[r²SCAN] SrRu2GeP (I4mm, #107): density of states within about 0.4 eV of the Fermi level = 0.436 states/eV per atom
[WC] K2NaBi (F-43m): energy of formation = -0.39 eV/atom
[PET-OMAD-S (machine-learned potential)] CoAl3 (Cmcm) (remark: without LO-TO splitting): top optical phonon = 451 cm-1
[mBJ] LiLaSe2 (P-3m1, #164): mean electron mass = 1.52 m_e
[evGW0@r²SCAN] BaAu2P4 (Fddd, #70), -1% (010) biaxial strain: calculated smallest direct gap = 1.254 eV
[r²SCAN] monteponite (cadmium(II) oxide), -2.25% (110) biaxial strain: volume = 12.8 Å³/atom; vs lab value: unstrained CdO (Fm-3m): volume 12.94 Å³/atom (diffraction)
[PBEsol] Pt3Cd2Cu (P-3m1, #164): density of states within about 0.2 eV of the Fermi level = 0.545 states/eV per atom, shear modulus (Hill average) = 52.60 GPa, Young's modulus (Hill average) = 144.1 GPa, elastic constant C11 = 262.8 GPa, elastic constant C12 = 131.0 GPa, elastic constant C13 = 149.2 GPa
[r²SCAN] Hf2IrPd (I4/mmm, #139): volume = 17.7 Å³/atom
[PBEsol] Mg5ZnTeS2Se3 (P1, #1): bulk modulus = 50 GPa
[r²SCAN] B1 scandium mononitride, uniaxial ε_[111] = +4.5%, ε⊥ = 0 (remark: without LO-TO splitting): top optical phonon = 256 cm-1; vs lab value: ScN (Fm-3m): highest zone-centre phonon 340.7 cm⁻¹ (film, spectroscopic ellipsometry)
[PET-OMat-S (machine-learned potential)] FeAg2Cu (P4/mmm, #123) (remark: without LO-TO splitting): top optical phonon = 204 cm-1
[SevenNet-0 (machine-learned potential)] A15 Nb3Pt (Pm-3n): volume = 17.6 Å³/atom; vs lab value: volume 17.16 Å³/atom (diffraction)